Computed values

| crystal | symmetry | case | experimental value | method | remark | result |
|---|---|---|---|---|---|---|
| magnesium tin nitride | P3m1 | fixed MgGeN₂ cell | - | PBE | - | second-order elastic constant C33 316.3 GPa; second-order elastic constant C44 29.83 GPa; ν_H 0.396; speed of sound (longitudinal, polycrystalline) 7.014 km/s; polycrystalline shear wave velocity 2.909 km/s; θ_D from the mean sound velocity 424.1 K |
| bismuth orthovanadate | P4̄m2 | 20 GPa | BiVO4 (Pbcn) at ambient pressure: volume = 13.51 Å³/atom (diffraction) | rev-vdW-DF2 | doubtful | mean atomic volume 10.1 A^3/atom |
| RhCo | P-6m2 | -2.4% biaxial strain in the (10-10) plane | - | PBEsol | without LO-TO splitting | highest optical phonon frequency at Γ 314 1/cm |
| Ga₂AlSb₃ | I4̄m2 | - | - | LDA | - | second-order elastic constant C33 85.69 GPa; second-order elastic constant C44 40.89 GPa; ν_H 0.257; empirically estimated Vickers hardness 4.867 GPa; speed of sound (longitudinal, polycrystalline) 4.361 km/s; polycrystalline shear wave velocity 2.493 km/s |
| β-lithium aluminide | - | - | - | PBEsol | - | compression modulus 50 GPa |
| cubic Rb₃Bi | Fm3̄m | uniaxial strain ∥ [111]: -0.75% | - | SCAN | - | mean atomic volume 44.9 A^3/atom |
| HfGeO4 | I41/a | -3% biaxial strain in the (001) plane | - | PBEsol | doubtful | ΔE vs. the undeformed cell 30.73 meV per atom |
| AgScO₂ | P3m1 | - | - | LDA | - | softest optical mode frequency at q = 0 (negative if unstable) 26.28 1/cm |
| Mn₂AlAs₃ | P6̄m2 | 3 GPa | - | PBEsol | - | total magnetic moment per atom 0.91 μB/atom |
| Pt₃Fe | P4/mmm | - | Pt3Fe (disordered fcc, Fm-3m): saturation moment per atom = 1 μB (disordered by cold working, low temperature) | r2SCAN | - | total magnetic moment per atom 0.00 μB/atom |
| ordered Ga₀.₇₅Al₀.₂₅As | P3m1 | uniaxial strain ∥ [0001]: +3.6% | - | SevenNet-0+D3(BJ) (machine-learned potential) | - | softest optical mode frequency at q = 0 (negative if unstable) 48.58 1/cm |
| TiMo₂B₆ | R3̄m | - | - | SevenNet-l3i5 (machine-learned potential) | - | mean atomic volume 8.7 A^3/atom |